Computed values

Crystal & Space group & lab value & Method & V/N [Å³ per atom] \\
\hline
Fe3Pt & Pm-3n & Fe3Pt (Pm-3m): volume 12.97 Å³/atom (diffraction) & r2SCAN & 13.2 \\
trigonal Sc₆TaTe₇I₇ & P3, No. 143 & - & r²SCAN+D4 & 33.2 \\
monoclinic GdY₂Sc₂ZrO₈(O₂)₂ & Cm, No. 8 & - & r2SCAN & 12.0 \\
tetragonal Ag₁₀GaAl₅F₂₈ & P4/m, No. 83 & - & r²SCAN+rVV10 & 12.3 \\
BaSnAs2 & I4/mcm & - & r²SCANh & 28.6 \\
trigonal Sb₇Te & P3m1, No. 156 & - & LDA & 30.1 \\
alumotantite (aluminum tantalate) & - & volume 10.06 Å³/atom (diffraction) & r2SCAN & 10.0 \\
Cu2O & Pn-3m & volume 12.96 Å³/atom (diffraction) & r²SCAN+rVV10 & 12.6 \\
orthorhombic ScGaN₂ & Pna2₁, No. 33 & - & r2SCAN & 12.8 \\
triclinic MgAs₂O₅ & P-1, No. 2 & - & r2SCAN & 15.9 \\
tetragonal Ta₄CoSe₂ & I4/mmm, No. 139 & - & r²SCAN+rVV10 & 17.8 \\
monoclinic Tc₃Ge & C2/m, No. 12 & - & r2SCAN & 14.0 \\